In2SnGeGa2Se6 in Amm2, no. 38
functional: r²SCAN
average volume per atom: 23.9 Å³/atom

SnCdGe2As4 in P1, no. 1
functional: r²SCAN
average volume per atom: 25.6 Å³/atom

MgFeRh4Al2 in P4/mmm, no. 123
functional: PBEsol
average volume per atom: 13.4 Å³/atom

USn in R-3m, no. 166
functional: OFR2
average volume per atom: 23.0 Å³/atom

HfFe4Al8 in I4/mmm, no. 139, P = 5 GPa
functional: HISS
remark: doubtful
average volume per atom: 14.1 Å³/atom

MoAu3Ni in C2/c, no. 15
functional: r²SCAN
average volume per atom: 15.7 Å³/atom

Ga4AlAs2Sb3 in Imm2, no. 44
functional: HSE06
average volume per atom: 26.4 Å³/atom

HfTi2Ga4 in Immm, no. 71
functional: r²SCAN
average volume per atom: 16.4 Å³/atom

InAl5P2As4 in P3m1, no. 156
functional: LDA
average volume per atom: 22.4 Å³/atom

FePd6Sb in P4/mmm, no. 123, biaxially strained by -1.5% in the (001) plane
functional: SevenNet-0 (machine-learned potential)
average volume per atom: 15.6 Å³/atom

Cu2CdSiTe4 in Ama2, no. 40
functional: PET-OMat-S (machine-learned potential)
average volume per atom: 28.8 Å³/atom

C16H28N2O2Zn in C2, no. 5
functional: r2SCAN+rVV10
average volume per atom: 8.4 Å³/atom
experiment: volume = 8.84 Å³/atom (110 K, diffraction)